MnO$_2$, (100) slab, ca. 9 Å thick by LDA (remark: not the ground state) => largest spin moment on one atom 2.330 μB
ordered In$_{0.5}$Ga$_{0.5}$P (100) (Pmn2$_1$, orthorhombic), 8.0 Å thick by PBEsol => calculated smallest direct gap 1.342 eV; vs expt.: bulk In0.5Ga0.5P (alloy, F-43m): band gap = 1.9 eV (298 K, direct, random alloy (disordered Ga/In))
TiZrHfGeO$_8$ (I$\bar{4}$, tetragonal) by PBEsol => calculated band gap 3.2 eV
monoclinic NbInO$_4$ (001), 5.1 Å thick by r2SCAN => electron affinity 4.1 eV
InMo$_3$Te$_3$ (0001) (P6$_3$/m, hexagonal), 9.1 Å thick by PBEsol => ionization energy 4.5 eV
ordered Sn$_{0.5}$Ge$_{0.5}$O$_2$ (010) (Cmmm, orthorhombic), 6.6 Å thick by PW91 => ionization energy 7.6 eV
rock salt CrN (Fm$\bar{3}$m, cubic) by revPBE (remark: not the ground state) => density of states within about 0.2 eV of the Fermi level 1.211 states/eV per atom, mean Fermi velocity 2.282 10⁵ m/s, spin polarisation near the Fermi level 66.38 %, largest spin moment on one atom 2.091 μB; vs expt.: ordered moment = 2.4 μB (for Cr, in the orthorhombic phase below the Néel point, by neutron diffraction)
Mo$_3$B (Cmcm, orthorhombic) by r2SCAN => density of states within about 0.4 eV of the Fermi level 0.602 states/eV per atom
ordered PtSe$_{0.25}$S$_{1.75}$ (P3m1, trigonal) by r2SCAN+D3(BJ) => formation energy -0.5 eV/atom
Al$_3$IrCo$_2$ (P$\bar{3}$m1, trigonal) by PBE => formation energy -0.7 eV/atom
wurtzite-stannite CdCu$_2$GeS$_4$, Te$_\text{S}$ defect (site 2 of 3), 1 of 16 replaced by PW91 (remark: doubtful: it includes the strain energy of another functional's geometry) => substitution energy 1.2 eV
BiPtHf (110) (I4mm, tetragonal), 7.2 Å thick by PBE => density of states within about 0.2 eV of the Fermi level 0.727 states/eV per atom